RuRhAl2 [P4/mmm, no. 123], substitutional gold impurity at the rhodium site, doped with 12.5% gold by r2SCAN -> lattice constant a 4.206 Å, lattice constant c 3.009 Å, mean distance from the doped site to its 8 nearest neighbours 2.660 Å, change in volume per atom 0.864 %
CsKTe3 [Cmc2_1, no. 36] by PBE -> transverse speed of sound in a polycrystal 1.195 km/s, elastic Debye temperature 112.5 K
Ga3AlAs4 [Cm, no. 8], neutral gallium vacancy (site 1 of 3), cell size N_atoms = 32 by r²SCAN+D3(BJ) -> largest spin moment on one atom 0.180 μB
CuFeTi2O6 [R3] by PBEsol -> largest spin moment on one atom 3.602 μB
β-SbO2 [C2/c] by r²SCAN+D3(BJ)-ATM -> computed widest gap near the Fermi level 2.772 eV, computed gap between filled and empty levels 2.772 eV; vs experiment: SbO2 (Pna21): band gap 3.26 eV (powder, UV-vis absorption at room temperature)
MnCo [Pm-3m, no. 221], (110) surface, 9.9 Å thick by optB86b-vdW -> density of states within about 0.2 eV of the Fermi level 1.183 states/eV per atom, spin polarisation near the Fermi level 38.50 %, largest spin moment on one atom 3.165 μB
Fe4Si3Ge [R3, no. 146], neutral antisite iron on the silicon sublattice, cell size N_atoms = 32 by r²SCAN+rVV10 (remark: doubtful: the moment doesn't fit the electron count, so bands are partly filled on this k-mesh) -> net spin moment of the cell 23.18 μB, largest spin moment on one atom 2.940 μB
KO3Br [R3m], (11-20) surface, 17.8 Å film by PBEsol+D3 -> ionization energy 6.32 eV
BiSb3Se2Te4 [Cm], neutral Te vacancy (site 4 of 4), 30-atom cell, from the pure elements by PBE+D3 (remark: doubtful: it includes the strain energy of another functional's geometry) -> defect formation energy 1.51 eV
orthorhombic chromium orthovanadate [Cmcm, no. 63] by PBE -> computed gap between filled and empty levels 0.599 eV
L11 NiCu [R-3m, no. 166], (10-10) surface, 5.7 Å thick by PBEsol (remark: doubtful) -> spin polarisation near the Fermi level -41.97 %
rock salt zirconium monocarbide [Fm-3m, no. 225], (001) surface, 14.0 Å thick by PBEsol -> mean distance to the nearest neighbour 2.288 Å, distance between the film's outermost nuclei 11.65 Å, shortest distance between two atoms 2.228 Å
TaNbCN [P3m1, no. 156], (11-20) surface, 9.0 Å thick by PBEsol -> surface energy 3.34 J/m2
BiNbS2Se2 [Pm, no. 6] by HSE06 -> computed smallest direct gap 0.618 eV
MgO [Fm-3m], (001) surface, 8.4 Å film by r2SCAN -> electron affinity 1.23 eV; vs experiment: MgO (Fm-3m): electron affinity 1 eV
In4AlP5 [I-4, no. 82], (100) surface, 9.3 Å thick by PBE -> mean distance to the nearest neighbour 2.497 Å, distance between the film's outermost nuclei 9.463 Å, shortest distance between two atoms 2.297 Å
ZrTiNbN3 [Imm2, no. 44] by rev-vdW-DF2 -> density of states within about 0.2 eV of the Fermi level 0.402 states/eV per atom
TaSSe [P63mc], sheet, 3 layers by LDA (remark: doubtful) -> work function 5.96 eV
Al2PAs [R3m] by PBE -> lattice constant a 3.971 Å, lattice constant c 19.46 Å
Ga3AsSb2 [P3m1, no. 156], neutral antisite arsenic on the gallium sublattice (next to 3 As and 1 Sb), 24-atom simulation cell, with respect to the elemental phases by PBE -> defect formation energy 1.44 eV
K2H4O2BrCl5 [P1, no. 1] by PBEsol (remark: doubtful: the cell and its end members may not have kept one structure) -> energy of mixing from KH2OBr3 and KH2OCl3 in the Pc structure -19.83 meV/atom
Ge13Si3 [Cm], neutral Ge vacancy (site 12 of 13), 32-atom cell by GFN1-xTB (tight binding) -> computed gap between filled and empty levels 0.000 eV
MgZnSe2, (11-20) film, about 8 Å thick, with Te for the outermost Se by HSE06@PBE -> ionization energy 6.54 eV
copper (Cu), (111) thin film, slab thickness of about 10 Å by r2SCAN -> work function 4.84 eV
Ga2AlAs2Sb [Imm2, no. 44], (010) surface, 4.1 Å thick by HSEsol -> ionization energy 5.44 eV
S-phase MgCuAl2, (001) surface, 3.6 Å thick by PBEsol -> surface energy 1.61 J/m2
magnesium phosphide (Mg3P2) [Pn-3m, no. 224], (111) surface, 3.5 Å thick by r2SCAN -> surface energy 0.60 J/m2
Au4In4SnSb3 [Amm2, no. 38] by SCAN (remark: doubtful: it includes the strain energy of another functional's geometry) -> energy of mixing from AuInSn and AuInSb in the Amm2 structure 5.074 meV/atom
AgCuS2 [P21/c], (010) surface, 4.7 Å film by PBEsol+D3(BJ) (remark: doubtful: it includes the strain energy of another functional's geometry) -> surface energy 0.82 J/m2
Hf3NbN4 [Pm-3m, no. 221] by LAK (remark: doubtful: it includes the strain energy of another functional's geometry) -> energy of mixing from HfN and NbN in the Fm-3m structure -18.11 meV/atom
TiSi [Cmmm], (010) surface, 6.2 Å film by r²SCAN+rVV10 -> work function 3.61 eV
La5YO9 [P3m1], neutral La vacancy (site 2 of 5), 45-atom cell by PBE -> mean outward shift of the defect site's first shell of neighbours 0.349 Å, largest shift of a host atom 1.032 Å